Calculated properties

- Mg2Cu2ZnSi in Cmcm, compare: mixture: PBEsol V0 (PBEsol) 14.41 Å3/atom, energy of formation ΔEf (GGA-PBEsol) -0.211 eV/atom
- N6 Sr1 in Fddd, orthorhombic, compare: mixture: PBEsol V0 (PBEsol) 14.66 Å3/atom, energy of formation ΔEf (GGA-PBEsol) -0.268 eV/atom; vs measured: formation enthalpy = 0.0105 eV/atom
- Y2Rh3Si in R-3m, compare: mixture: PBEsol V0 (PBEsol) 16.83 Å3/atom, energy of formation ΔEf (GGA-PBEsol) -0.983 eV/atom
- ordered W0.8Mo0.2C in P-6m2, hexagonal, compare: mixture: PBEsol V0 (PBEsol) 10.26 Å3/atom, energy of formation ΔEf (GGA-PBEsol) -0.231 eV/atom
- Fe2TiSi in Fm-3m, compare: mixture: PBEsol V0 (PBEsol) 11.13 Å3/atom, energy of formation ΔEf (GGA-PBEsol) -0.776 eV/atom
- Cl11 Cu2 Li4 Na3 in P-1, triclinic, compare: mixture: PBEsol V0 (PBEsol) 21.28 Å3/atom, energy of formation ΔEf (GGA-PBEsol) -1.437 eV/atom, highest PBEsol on-site magnetic moment 0.47 μ_B
- Al1 La1 Mg1 in Imma, orthorhombic, compare: mixture: PBEsol V0 (PBEsol) 24.04 Å3/atom, energy of formation ΔEf (GGA-PBEsol) -0.301 eV/atom
- Na2S in Pnma, compare: structure: PBEsol V0 (PBEsol) 21.02 Å3/atom, energy of formation ΔEf (GGA-PBEsol) -1.043 eV/atom; vs measured: Na2S (Fm-3m): volume = 23.39 Å³/atom (diffraction), formation enthalpy = -365 kJ/mol (298 K, thermochemical tables)
- sudburyite (PdSb), compare: mixture: PBEsol V0 (PBEsol) 20.16 Å3/atom, energy of formation ΔEf (GGA-PBEsol) -0.458 eV/atom; vs measured: volume = 20.10 Å³/atom (diffraction)
- Ca2 O12 Si3 Sn2 in I4_1/acd, tetragonal, compare: mixture: PBEsol V0 (PBEsol) 11.90 Å3/atom, energy of formation ΔEf (GGA-PBEsol) -2.587 eV/atom
- Bi2 Ir1 Rh1 Ti2 in P-4m2, tetragonal, compare: mixture: PBEsol V0 (PBEsol) 20.00 Å3/atom, energy of formation ΔEf (GGA-PBEsol) -0.485 eV/atom
- Al1 B1 O4 Sr1 in P2_12_12_1, orthorhombic, compare: mixture: PBEsol V0 (PBEsol) 11.25 Å3/atom, energy of formation ΔEf (GGA-PBEsol) -2.926 eV/atom